| Formula | Symmetry | System | Functional | Remark | Result | measured |
|---|---|---|---|---|---|---|
| α-cesium chloride | Pm3̄m, cubic | at 6 GPa | DFT (PBEsol) | - | Poisson's ratio (Hill average) 0.288; longitudinal speed of sound in a polycrystal 3.938 km/s; transverse speed of sound in a polycrystal 2.148 km/s; elastic Debye temperature 235.4 K | CsCl (CsCl structure, Pm-3m) at ambient pressure: Debye temperature 159 K (298 K, from elastic constants, from room-temperature elastic constants); CsCl (CsCl type, Pm-3m) at ambient pressure: longitudinal speed of sound 2.82 km/s (286 K, Hill average from single-crystal constants, ultrasonic pulse), transverse speed of sound 1.594 km/s (286 K, Hill average from single-crystal constants, ultrasonic pulse); CsCl (cubic, Pm-3m) at ambient pressure: Poisson's ratio 0.27 (293 K, polycrystal average from single-crystal data) |
| antifluorite potassium selenide | - | at the lattice parameters of K₂S | GW (G₀W₀@PBEsol) | - | calculated band gap 4.0 eV | - |
| TaNbMoC₂ | R3m, rhombohedral | - | DFT (r2SCAN) | - | volume 12 Å³/atom | - |
| TiCd | P4/nmm, tetragonal | - | DFT (PBEsol) | - | resistivity times mean free path, ρλ (along c) 19.98 10⁻¹⁶ Ω m² | - |
| ScAgSe₂ | P3̄m1, trigonal | +1.5% (0001) biaxial strain, out-of-plane dimension fixed | AM05 | - | hole mass (harmonic mean over directions) 0.251 m_e; energy relative to the unstrained cell 4.650 meV/atom; mean in-plane stress, positive in tension 2.264 GPa | - |
| AlB₂N₃ | I4̄m2, tetragonal | - | revPBE | doubtful | hole mass (harmonic mean over directions) 0.785 m_e | - |
| TiRu2Ga | P4/mmm | - | DFT (PBEsol) | without LO-TO splitting | top optical phonon 270 cm-1 | - |
| LaCuSb₂ | P4/nmm, tetragonal | - | DFT (PBEsol) | without LO-TO splitting | top optical phonon 179 cm-1 | - |
| Ti₂FeRe | P4/mmm, tetragonal | - | DFT (PBEsol) | - | longitudinal speed of sound in a polycrystal 5.919 km/s; transverse speed of sound in a polycrystal 3.140 km/s; elastic Debye temperature 437.0 K | - |
| indium(III) nitride | - | uniaxially strained by +1.2% along [112̄0] | DFT (PBEsol) | - | lattice constant a 3.529 Å; lattice constant c 5.687 Å; density 6.918 g/cm³; mean distance to the nearest neighbour 2.155 Å; shortest distance from In to its first shell of neighbours 2.155 Å; longest distance from In to its first shell of neighbours 2.163 Å | unstrained InN (P63mc): a = 3.533, c = 5.693 Å (300 K), density 6.8 g/cm³ (298 K) |
| ordered Sc₀.₅In₀.₅N | P4/mmm, tetragonal | - | DFT (PBE) | - | volume 12 Å³/atom | - |
| TaCuNiAl | P4mm, tetragonal | - | DFT (r2SCAN) | - | energy of formation -0.3 eV/atom | - |
| ordered Zr₀.₅Ti₀.₅N | P6̄m2, hexagonal | - | DFT (PBEsol) | - | resistivity times mean free path, ρλ (in the basal plane) 22.66 10⁻¹⁶ Ω m²; resistivity times mean free path, ρλ (along c) 8.041 10⁻¹⁶ Ω m² | - |
| TiMo2 | I4/mmm | - | DFT (PBE) | - | volume 16 Å³/atom | - |
| Sr₂ZnN₂ | I4/mmm, tetragonal | - | PBE+D3(BJ) | - | mean electron mass 0.34 m_e | - |
| MgAlSi | P4/nmm, tetragonal | - | DFT (r2SCAN) | without LO-TO splitting | top optical phonon 367 cm-1 | - |
| fluorite cadmium(II) fluoride | - | (001) plane strained biaxially by -1.6% | HSE06@PBE | - | calculated smallest direct gap 5.589 eV | unstrained CdF2 (Fm-3m): smallest direct gap 8.4 eV |
| WRu₂Al | Fm3̄m, cubic | - | DFT (PBEsol) | without LO-TO splitting | top optical phonon 315 cm-1 | - |
| zinc-blende beryllium selenide | - | at 20 GPa | GW (G₀W₀@PBE) | - | calculated smallest direct gap 6.428 eV | BeSe (zincblende, F-43m) at ambient pressure: smallest direct gap 5.5 eV (direct gap at zone centre) |
| cubic lanthanum dihydride | - | +3% (001) biaxial strain, out-of-plane dimension fixed | DFT (r2SCAN) | - | density of states within about 0.2 eV of the Fermi level 0.321 states/eV per atom; mean Fermi velocity 5.134 10⁵ m/s; Drude plasma energy (mean over directions) 3.812 eV; Drude plasma energy (in the basal plane) 3.764 eV; Drude plasma energy (along c) 3.906 eV; resistivity times mean free path, ρλ (mean over directions) 18.11 10⁻¹⁶ Ω m² | LaH2 (Fm-3m): plasma energy 3.88 eV (film, ellipsometry) |
| aluminum nitride | - | uniaxially strained by +0.75% along [112̄0] | HSE06@PBE | - | calculated band gap 5.5 eV | unstrained AlN (adamantine, P63mc): band gap 6.2 eV (300 K) |
| WC-type niobium mononitride | - | - | PBEsol+SOC | - | density of states within about 0.2 eV of the Fermi level 0.125 states/eV per atom | - |
| rock-salt hafnium monocarbide | - | - | DFT (r2SCAN) | - | volume 12 Å³/atom | - |
| Ti₂RuAl | P4/mmm, tetragonal | - | MACE-MPA-0 (machine-learned potential) | - | energy of formation -0.5 eV/atom | - |